Q: What does r²SCAN give for BaCaFeCu$_3$As$_4$ in No. 65?
A: The maximum atomic magnetic moment μ$_{max}$ is 2.95 μB, the μ_0M_s is 0.00 T, the modulus of the electron spin polarization P(E$_F$) is 0.00 % and the energetic preference for ferromagnetism over the lowest-lying alternative ordering is -36 meV per magnetic atom.

Q: What does r2SCAN+U give for CmTi2O6 in C2/m?
A: The maximum atomic magnetic moment μ$_{max}$ is 5.69 μB and the μ_0M_s is 0.62 T.

Q: What does r2SCANh give for Mo2O3 in R-3c?
A: The maximum atomic magnetic moment μ$_{max}$ is 0.95 μB and the μ_0M_s is 0.00 T.

Experimentally, NiI2 (R-3m) has an ordered moment of 1.6 μB (for Ni, 4.2 K, neutron diffraction).
Task: estimate the r²SCAN result for CdCl2-type NiI2 in R-3m.
Answer: maximum atomic magnetic moment μ$_{max}$ 1.42 μB, μ_0M_s 0.00 T and energetic preference for ferromagnetism over the lowest-lying alternative ordering -5 meV per magnetic atom

Task: estimate the r²SCAN result for FeNiSi in No. 62.
Answer: maximum atomic magnetic moment μ$_{max}$ 2.33 μB, μ_0M_s 0.00 T, modulus of the electron spin polarization P(E$_F$) 0.00 % and energetic preference for ferromagnetism over the lowest-lying alternative ordering -48 meV per magnetic atom

Task: estimate the r2SCAN+U result for Y11W12SbO48 in P1 (remark: the magnetic order is undecided).
Answer: maximum atomic magnetic moment μ$_{max}$ 0.44 μB, μ_0M_s 0.15 T and energetic preference for ferromagnetism over the lowest-lying alternative ordering 0.0 meV per magnetic atom

Q: What does r2SCAN+U give for V$_5$O$_{12}$ in No. 2?
A: The maximum atomic magnetic moment μ$_{max}$ is 0.65 μB, the μ_0M_s is 0.00 T and the energetic preference for ferromagnetism over the lowest-lying alternative ordering is -10 meV per magnetic atom.

Task: estimate the r²SCAN result for FeCoB$_8$ in No. 10.
Answer: maximum atomic magnetic moment μ$_{max}$ 0.79 μB, μ_0M_s 0.24 T and energetic preference for ferromagnetism over the lowest-lying alternative ordering 48 meV per magnetic atom

When NiPS3 (C2/m) is measured, the ordered moment is 1.05 μB (monoclinic layered honeycomb, for Ni, quoted from earlier experiment).
Task: estimate the r2SCAN+rVV10 result for nickel hexathiohypodiphosphate (NiPS$_3$) in No. 12.
Answer: maximum atomic magnetic moment μ$_{max}$ 1.39 μB, μ_0M_s 0.00 T and energetic preference for ferromagnetism over the lowest-lying alternative ordering -54 meV per magnetic atom

Task: estimate the r2SCAN+rVV10 result for Gd2IrTe in Pnma.
Answer: maximum atomic magnetic moment μ$_{max}$ 7.09 μB, μ_0M_s 0.00 T, modulus of the electron spin polarization P(E$_F$) 0.00 % and energetic preference for ferromagnetism over the lowest-lying alternative ordering -5 meV per magnetic atom

Q: What does r²SCAN give for CoRu$_3$ in No. 187?
A: The maximum atomic magnetic moment μ$_{max}$ is 1.82 μB, the μ_0M_s is 0.37 T, the modulus of the electron spin polarization P(E$_F$) is 15 % and the energetic preference for ferromagnetism over the lowest-lying alternative ordering is 22 meV per magnetic atom.

Task: estimate the r²SCAN result for Ti2Ta3W2N8 in P63/mmc (remark: the magnetic order is undecided).
Answer: maximum atomic magnetic moment μ$_{max}$ 0.40 μB, μ_0M_s 0.00 T, modulus of the electron spin polarization P(E$_F$) 0.00 % and energetic preference for ferromagnetism over the lowest-lying alternative ordering 0.0 meV per magnetic atom

Task: estimate the r²SCAN result for Fe$_{10}$CoZn in No. 123.
Answer: maximum atomic magnetic moment μ$_{max}$ 2.91 μB, μ_0M_s 2.33 T, modulus of the electron spin polarization P(E$_F$) 52 % and energetic preference for ferromagnetism over the lowest-lying alternative ordering 20 meV per magnetic atom

Measurements on KUO3 (Pm-3m) find an ordered moment of 0.2 μB (for U, low-temperature neutron powder diffraction).
Q: What does r²SCAN give for perovskite KUO$_3$?
A: The maximum atomic magnetic moment μ$_{max}$ is 0.92 μB, the μ_0M_s is 0.00 T and the energetic preference for ferromagnetism over the lowest-lying alternative ordering is -15 meV per magnetic atom.

Q: What does r2SCAN+U give for SrY$_2$Co$_2$Si$_3$O$_{12}$ in No. 142 (remark: the magnetic order is undecided)?
A: The maximum atomic magnetic moment μ$_{max}$ is 2.63 μB, the μ_0M_s is 0.00 T and the energetic preference for ferromagnetism over the lowest-lying alternative ordering is -1 meV per magnetic atom.

Q: What does r2SCAN+U give for Mg$_3$W$_4$O$_{16}$ in No. 2 (remark: the magnetic order is undecided)?
A: The maximum atomic magnetic moment μ$_{max}$ is 0.53 μB, the μ_0M_s is 0.04 T and the energetic preference for ferromagnetism over the lowest-lying alternative ordering is 0.0 meV per magnetic atom.

Task: estimate the r²SCAN result for Na$_3$CrO$_4$ in No. 31 (remark: the magnetic order is undecided).
Answer: maximum atomic magnetic moment μ$_{max}$ 0.76 μB, μ_0M_s 0.10 T and energetic preference for ferromagnetism over the lowest-lying alternative ordering 1 meV per magnetic atom

Q: What does r²SCAN give for Hg$_2$Pd$_2$O$_7$ in No. 227?
A: The maximum atomic magnetic moment μ$_{max}$ is 0.34 μB, the μ_0M_s is 0.13 T, the modulus of the electron spin polarization P(E$_F$) is 33 % and the energetic preference for ferromagnetism over the lowest-lying alternative ordering is 28 meV per magnetic atom.

Task: estimate the r²SCAN result for GdSn2TaV8O28 in P21 (remark: the magnetic order is undecided).
Answer: maximum atomic magnetic moment μ$_{max}$ 6.85 μB, μ_0M_s 0.12 T and energetic preference for ferromagnetism over the lowest-lying alternative ordering 0.0 meV per magnetic atom

Q: What does r²SCAN give for Mn$_3$Fe$_3$BP$_2$ in No. 189?
A: The maximum atomic magnetic moment μ$_{max}$ is 2.95 μB, the μ_0M_s is 1.72 T, the modulus of the electron spin polarization P(E$_F$) is 48 % and the energetic preference for ferromagnetism over the lowest-lying alternative ordering is 36 meV per magnetic atom.

Experiment gives CaMn2O4 (orthorhombic, Pbcm) an ordered moment of 3.6 μB (for Mn, 4.2 K).
Task: estimate the r2SCAN+U result for CaMn$_2$O$_4$ in No. 43.
Answer: maximum atomic magnetic moment μ$_{max}$ 3.27 μB, μ_0M_s 0.00 T and energetic preference for ferromagnetism over the lowest-lying alternative ordering -54 meV per magnetic atom

Task: estimate the r²SCAN result for CsCl-type TiCo.
Answer: maximum atomic magnetic moment μ$_{max}$ 1.40 μB, μ_0M_s 0.39 T, modulus of the electron spin polarization P(E$_F$) 66 % and energetic preference for ferromagnetism over the lowest-lying alternative ordering 84 meV per magnetic atom

Task: estimate the r²SCAN result for Mn3Bi in Pmmn.
Answer: maximum atomic magnetic moment μ$_{max}$ 4.04 μB, μ_0M_s 0.00 T, modulus of the electron spin polarization P(E$_F$) 0.00 % and energetic preference for ferromagnetism over the lowest-lying alternative ordering -153 meV per magnetic atom

Task: estimate the r²SCAN result for GdZr$_6$VO$_{16}$ in No. 1 (remark: the magnetic order is undecided).
Answer: maximum atomic magnetic moment μ$_{max}$ 6.84 μB, μ_0M_s 0.28 T and energetic preference for ferromagnetism over the lowest-lying alternative ordering 0.0 meV per magnetic atom

Task: estimate the r²SCAN result for CoNi$_3$Pd$_2$ in No. 12.
Answer: maximum atomic magnetic moment μ$_{max}$ 2.18 μB, μ_0M_s 0.79 T, modulus of the electron spin polarization P(E$_F$) 67 % and energetic preference for ferromagnetism over the lowest-lying alternative ordering 27 meV per magnetic atom

Q: What does r²SCAN give for V2MnCo2Si in I41/amd (remark: the magnetic order is undecided)?
A: The maximum atomic magnetic moment μ$_{max}$ is 3.51 μB, the μ_0M_s is 0.00 T, the modulus of the electron spin polarization P(E$_F$) is 0.00 % and the energetic preference for ferromagnetism over the lowest-lying alternative ordering is -3 meV per magnetic atom.

Task: estimate the r²SCAN result for FePtB in No. 63 (remark: the magnetic order is undecided).
Answer: maximum atomic magnetic moment μ$_{max}$ 2.54 μB, μ_0M_s 0.00 T, modulus of the electron spin polarization P(E$_F$) 0.00 % and energetic preference for ferromagnetism over the lowest-lying alternative ordering -3 meV per magnetic atom

Q: What does r²SCAN give for CsTa₁₄Si₁₄N₃₅ in #174 (remark: the magnetic order is undecided)?
A: The maximum atomic magnetic moment μ$_{max}$ is 0.08 μB, the μ_0M_s is 0.05 T and the modulus of the electron spin polarization P(E$_F$) is 64 %.

Q: What does r²SCAN give for Ni6GaO8 in Fm-3m (remark: the magnetic order is undecided)?
A: The maximum atomic magnetic moment μ$_{max}$ is 0.16 μB, the μ_0M_s is 0.07 T, the modulus of the electron spin polarization P(E$_F$) is 99 % and the energetic preference for ferromagnetism over the lowest-lying alternative ordering is 4 meV per magnetic atom.

Q: What does r²SCAN give for VSiO$_3$ in No. 15?
A: The maximum atomic magnetic moment μ$_{max}$ is 2.20 μB, the μ_0M_s is 0.00 T and the energetic preference for ferromagnetism over the lowest-lying alternative ordering is -193 meV per magnetic atom.

Task: estimate the r²SCAN result for Ti$_2$TcFe in No. 123.
Answer: maximum atomic magnetic moment μ$_{max}$ 2.04 μB, μ_0M_s 0.17 T, modulus of the electron spin polarization P(E$_F$) 48 % and energetic preference for ferromagnetism over the lowest-lying alternative ordering 11 meV per magnetic atom

Q: What does r²SCAN give for MgVPt$_6$ in No. 225?
A: The maximum atomic magnetic moment μ$_{max}$ is 1.35 μB, the μ_0M_s is 0.06 T, the modulus of the electron spin polarization P(E$_F$) is 32 % and the energetic preference for ferromagnetism over the lowest-lying alternative ordering is 60 meV per magnetic atom.